HISS run on wurtzite BP (P63mc) finished: mean atomic volume = 11.5 Å^3/atom [experimental value: BP (F-43m): volume 11.77 Å³/atom (diffraction)]
DFT (PBEsol) run on CaC2-type strontium carbide, ε_biax = -2.4% in the (110) plane finished: mean atomic volume = 17.7 Å^3/atom [experimental value: unstrained SrC2 (I4/mmm): volume 19.09 Å³/atom (diffraction)]
DFT (r2SCAN) run on AlMo2 (P-3m1) finished: mean atomic volume = 15.3 Å^3/atom
hybrid DFT (HSE06) run on Ba3Ti2O7 (I4/mmm) finished: mean atomic volume = 14.1 Å^3/atom